rock-salt PbTe (Fm-3m), under uniaxial strain of +3.6% in the [111] direction by LDA -> atomic volume 33.0 A^3/atom [measured: unstrained PbTe (Fm-3m): volume 33.60 Å³/atom (diffraction)]
trigonal IrNaS₂ (P-3m1) by mBEEF -> atomic volume 17.5 A^3/atom
trigonal BeCd₂Te₃ (P3m1) by MS0 -> atomic volume 30.5 A^3/atom
tetragonal Cu₃Rh₂ (I4/mmm), pressurized to 4 GPa by GGA-PBEsol -> atomic volume 12.1 A^3/atom
monoclinic CdCl₆Ge₂ (C2/m) by rVV10 -> atomic volume 25.5 A^3/atom
triclinic AlOPSeTe₂ (P1) by MACE-MPA-0 (machine-learned potential) -> atomic volume 27.9 A^3/atom
rhombohedral Ga₂In₃P₇Tl₂ (R3m) by HSE03 -> atomic volume 24.7 A^3/atom
MgHg2O3 (P3m1) by r²SCAN -> atomic volume 15.4 A^3/atom
tetragonal AsLaMoN (P4/nmm) by PET-OMat-S (machine-learned potential) -> atomic volume 17.9 A^3/atom
Sn2Ge3Si3 (Pm) by AM05 -> atomic volume 24.5 A^3/atom
Cs3RbAu2AsP (Pm) by OFR2 -> atomic volume 33.7 A^3/atom
hexagonal NZnZr₂ (P6₃/mmc) by SG4 -> atomic volume 15.9 A^3/atom
orthorhombic NZr₂ (Pnnm) by HSE -> atomic volume 15.9 A^3/atom
YW2B6 (P6/mmm) by MACE-MPA-0 (machine-learned potential) -> atomic volume 9.6 A^3/atom
triclinic AgAl₂CuS₂Se₂ (P1) by r²SCAN -> atomic volume 21.3 A^3/atom
trigonal C₅NbRuW₃ (P3m1) by r²SCAN -> atomic volume 10.5 A^3/atom
tetragonal ordered GaP₀.₂As₀.₈ (I-4m2) by r2SCAN+D3(BJ) -> atomic volume 21.9 A^3/atom
monoclinic Ag₄SbSn (C2/m) by OFR2 -> atomic volume 20.1 A^3/atom
In4GaAs3Sb2 (R3m), +0.5% biaxial strain in the (11-20) plane by GGA-PBEsol -> atomic volume 29.8 A^3/atom
triclinic HfS₂Se₂Te (P-1) by LDA -> atomic volume 23.6 A^3/atom
cubic GaHfRhRu (F-43m) by GGA-PBEsol -> atomic volume 14.9 A^3/atom
cubic AsNa₃ (Pm-3m) by PET-OMAD-S (machine-learned potential) -> atomic volume 44.0 A^3/atom [measured: AsNa3 (P63/mmc): volume 25.17 Å³/atom (diffraction)]
Y2W2Se9 (P-1) by PET-OMAD-S (machine-learned potential) -> atomic volume 24.4 A^3/atom
orthorhombic CoNiRuW (Pmmm), biaxial ε∥ = +2%, (001) plane by PET-OMat-S (machine-learned potential) -> atomic volume 13.0 A^3/atom